Calculated properties

GFN1-xTB (tight binding) run on Cu in Fm-3m finished: volume = 14 Å³ per atom [expt.: volume 11.81 Å³/atom (diffraction)]
PBEsol run on C4 Cd1 N4 S4 Zn1 in I-4 finished: volume = 20 Å³ per atom
PBE run on Hf3 Nb1 O8 in I-42m finished: volume = 11 Å³ per atom
SevenNet-0+D3(BJ) (machine-learned potential) run on ordered In₀.₅Ga₀.₅P in Pmc2₁, ordered Pm structure with 67% unlike-atom pairs finished: volume = 23 Å³ per atom
optB88-vdW run on Ga1 In1 Se1 Te1 in P-3m1, ε_biax = +1% in the (0001) plane finished: volume = 32 Å³ per atom
r2SCAN run on NaCl-type LaS finished: volume = 26 Å³ per atom [expt.: volume 25.08 Å³/atom (diffraction)]
rigid-ion Morse (force field) run on Zr3GeO8 in Cm finished: volume = 13 Å³ per atom [expt.: Zr3GeO8 (I-42m): volume 10.91 Å³/atom (diffraction)]
PBE run on Au1 Sb1 Se2 in C2/m finished: volume = 24 Å³ per atom